Compound & Space group & System & Method & Remark & Cell volume per atom [Å3/atom] & observed \\
\hline
orthorhombic RuCoNiCu₂Al₅ & Amm2 & - & DFT-PBEsol & - & 12.4 & - \\
tetragonal CuInOTe & P4/nmm & - & DFT-PBEsol & - & 17.9 & - \\
kesterite CdCu2GeSe4 & I-4 & - & DFT-r2SCAN & - & 23.2 & - \\
orthorhombic Ba₂ScBiPb₂O₉ & Cmmm & - & DFT-PBEsol & - & 14.8 & - \\
tetragonal bismuth orthogermanate & I4/mmm & - & MACE-MPA-0+D3(BJ) (machine-learned potential) & - & 12.2 & Bi4Ge3O12 (I-43d): volume 15.34 Å³/atom (diffraction) \\
cubic Zn₄P₆N₁₂S & I-43m & -1.5% uniaxial strain along [111] & DFT-PBEsol & - & 11.8 & - \\
zinc gallium oxide spinel & - & +1% biaxial strain in the (001) plane & PET-OMAD-S (machine-learned potential) & - & 10.5 & - \\
orthorhombic BaSr₃O₈ & Pmm2 & - & PET-MAD-S 1.6 (machine-learned potential) & doubtful: it relaxed to a cell whose proportions differ from the given one's by over 8% & 18.0 & - \\
rhombohedral In₄Al₃P₅As₂ & R3m & at 4 GPa & DFT-r2SCAN & - & 22.9 & - \\
Ba3SrGe2O6 & P-3m1 & -2% biaxial strain in the (10-10) plane & DFT-r2SCAN & - & 18.3 & - \\
cubic CaPb₃ & Pm-3m & - & MACE-MPA-0 (machine-learned potential) & - & 30.3 & volume 29.25 Å³/atom (diffraction) \\
trigonal SnHfMoS₆ & P3m1 & - & r²SCAN+rVV10 & - & 21.0 & - \\